Formula	Space group	System	measured	Theory	Remark	Result
YSc$_2$Hf$_3$N$_6$	C2/m	+1% biaxial strain in the (010) plane	-	r2SCAN	-	distance from N to its farthest first-shell neighbor 2.388 Å; out-of-plane strain normal to (010) -0.506 %
LuOBiS$_2$	P4/nmm	-	-	rev-vdW-DF2	-	E$_{form}$ -1.83 eV atom⁻¹
Hf$_4$Pd$_2$AgAu$_5$	I4mm	I4mm order with 50% unlike pairs	-	PBEsol	-	E$_{form}$ -0.68 eV atom⁻¹
Ti$_4$AlCN$_2$	P$\bar{6}$m2	-	-	mBEEF	-	E$_{form}$ -1.26 eV atom⁻¹
Cs$_2$KHfOF$_5$	I4mm	-	-	LDA	-	volume per atom 18.2 Å^3/atom
CaPd5AlGa	Cmmm	-	-	LDA	-	calculated energy gap 0.00 eV
H2Zn2O3	P-3m1	-	-	rev-vdW-DF2	-	elastic stiffness coefficient c$_{33}$ 86.85 GPa; elastic stiffness coefficient c$_{44}$ 16.72 GPa; Hill-averaged Poisson ratio 0.311
YSc$_2$As$_3$	I4/mmm	-	-	WC	-	electronic density of states near the Fermi level (within about 0.2 eV) 0.130 states/eV per atom
LiLu2NbO6	P21/c	-	-	PBEsol	doubtful	harmonic average of the effective mass of holes over crystal directions 2.720 m_e
Ta$_2$TiSi$_3$C$_6$	P3m1	+3% biaxial strain in the (11-20) plane	-	r2SCAN	-	E(ε) − E(0) 28.16 meV per atom; ⟨σ$_∥$⟩ (tension positive) 12.21 GPa
Cs$_3$AsO$_2$S$_2$	Imm2	-	-	r2SCAN	-	volume per atom 32.1 Å^3/atom
Au$_5$Al	P4/mmm	+1.6% biaxial strain in the (001) plane	-	PBEsol	doubtful	E(ε) − E(0) 4.082 meV per atom
Rb$_2$KAu$_3$Bi$_2$	R$\bar{3}$m	+4.5% shear strain between [0001] and [11-20]	-	HSE06	-	average nearest-neighbor distance ⟨d$_{NN}$⟩ 3.125 Å; d$_{min}$(Rb–first shell) 3.593 Å; distance from Rb to its farthest first-shell neighbor 4.354 Å
B2PAs	I-42d	-	-	HSE06	-	volume per atom 12.5 Å^3/atom
Zr3V3Ir2	Pmm2	-	-	PET-MAD-S 1.6 (machine-learned potential)	-	B$_0$ 151 GPa
YAuSnS$_3$	Cmcm	-0.75% biaxial strain in the (001) plane	-	PET-MAD-S 1.6+D3(BJ) (machine-learned potential)	-	E(ε) − E(0) 0.763 meV per atom; ⟨σ$_∥$⟩ (tension positive) -0.704 GPa
Cl3RbSr	P4/mbm	-	-	PET-OMAD-S (machine-learned potential)	-	volume per atom 33.0 Å^3/atom
RbBiS$_2$	R3m	-	-	WC	doubtful	harmonic average of the effective mass of holes over crystal directions 1.888 m_e
C$_{11}$H$_7$AuIN	P$\bar{1}$	at 2 GPa	-	revTPSS	-	calculated smallest direct gap 2.483 eV
Zn2V3MnO8	R-3m	+1.5% biaxial strain in the (0001) plane, other dimensions held	-	r2SCAN	doubtful: the cells may be in different spin or electronic states, so their differences needn't come from the stated change	electronic density of states near the Fermi level (within about 0.4 eV) 0.346 states/eV per atom
Ta$_2$WVTe$_8$	P3m1	-1.6% biaxial strain in the (0001) plane	-	r²SCAN+rVV10	-	a-axis lattice constant 3.578 Å; unit-cell edge length c 28.34 Å; ρ$_{calc}$ 8.547 g cm⁻³; average nearest-neighbor distance ⟨d$_{NN}$⟩ 2.747 Å; d$_{min}$(V–first shell) 2.703 Å; distance from V to its farthest first-shell neighbor 2.703 Å
CO2	Pbcn	at 2 GPa	CO2 (Pa-3) at ambient pressure: volume 14.82 Å³/atom (150 K, diffraction)	HSE06+D3	-	volume per atom 13.1 Å^3/atom
Zr3MnPd4	P4/mmm	-	-	MS-PBEl	doubtful: it includes the strain energy of another functional's geometry	E$_{form}$ -0.61 eV atom⁻¹
ordered Ba$_{0.25}$Ca$_{0.75}$O	Cmmm	-	-	HSE06	-	calculated energy gap 4.30 eV
AuSbO$_2$	R$\bar{3}$m	-3% biaxial strain in the (0001) plane	-	HSE06	-	calculated energy gap 0.82 eV
AgCu$_2$Ga$_5$	Cm	on the lattice of AgCu2Al5	-	HSE06	-	calculated energy gap 0.00 eV
LaKF$_4$	P4/mmm	-	-	PET-MAD-S 1.6 (machine-learned potential)	-	volume per atom 17.1 Å^3/atom
BeCu$_2$SiS$_4$	Aem2	-	-	PBEsol	-	volume per atom 16.3 Å^3/atom
V$_6$SnSb	Pm$\bar{3}$	-	-	HSE06	-	calculated energy gap 0.00 eV
Co$_5$Cu$_7$	Cmmm	-	-	r2SCAN	without LO-TO splitting	highest optical phonon frequency at Γ 275 cm⁻¹
InB$_4$N$_2$Sb$_3$	R3m	-	-	BEEF-vdW	-	volume per atom 15.9 Å^3/atom
LaCuSe$_2$	P6$_3$/mmc	-	LaCuSe2 (P21/c): volume 23.06 Å³/atom (diffraction)	HSE06	-	volume per atom 33.6 Å^3/atom